Computed values

formula, symmetry, theory, remark, result, observed
Be2Cd3S4Te, #119, PET-OMat-S (machine-learned potential), -, elastic stiffness coefficient c44 13.74 GPa; isotropic Poisson ratio (VRH) 0.372; longitudinal wave speed c_L in a polycrystal 4.296 km s⁻¹; S-wave velocity of the polycrystalline material 1.941 km s⁻¹; θ_D from elastic constants 230.8 K, -
TaMoCo4, P-6m2, MACE-MPA-0 (machine-learned potential), -, elastic stiffness coefficient c44 74.52 GPa; isotropic Poisson ratio (VRH) 0.328; longitudinal wave speed c_L in a polycrystal 5.402 km s⁻¹; S-wave velocity of the polycrystalline material 2.731 km s⁻¹; θ_D from elastic constants 392.8 K, -
CaLuB6C6, #160, PET-OMat-S (machine-learned potential), doubtful: it relaxed to a cell whose proportions differ from the given one's by over 8%, elastic stiffness coefficient c44 45.92 GPa, -
NbCoB, #189, PET-OMat-S (machine-learned potential), -, elastic stiffness coefficient c44 173.9 GPa; isotropic Poisson ratio (VRH) 0.268; longitudinal wave speed c_L in a polycrystal 7.284 km s⁻¹; S-wave velocity of the polycrystalline material 4.102 km s⁻¹; θ_D from elastic constants 609.9 K, -
SnSi5, #156, DFT (PBE), -, elastic stiffness coefficient c44 44.45 GPa, -
CdHg4S5, #160, PET-MAD-S 1.6+D3(BJ) (machine-learned potential), -, elastic stiffness coefficient c44 9.56 GPa, -
rocksalt sodium bromide, -, optB88-vdW, -, elastic stiffness coefficient c44 9.91 GPa; isotropic Poisson ratio (VRH) 0.258; longitudinal wave speed c_L in a polycrystal 3.534 km s⁻¹; S-wave velocity of the polycrystalline material 2.019 km s⁻¹; θ_D from elastic constants 223.5 K, "C44 9.9 GPa (295 K), Poisson's ratio 0.26 (cubic, polycrystal, 293 K), longitudinal speed of sound 3.284 km/s (298 K), transverse speed of sound 1.89 km/s (at 298 K), Debye temperature 225 K (cubic, single crystal)"
FeCo3, #221, optB88-vdW, -, elastic stiffness coefficient c44 127.2 GPa; largest on-site spin moment 2.529 μB; isotropic Poisson ratio (VRH) 0.316; longitudinal wave speed c_L in a polycrystal 6.058 km s⁻¹; S-wave velocity of the polycrystalline material 3.141 km s⁻¹; θ_D from elastic constants 471.1 K, -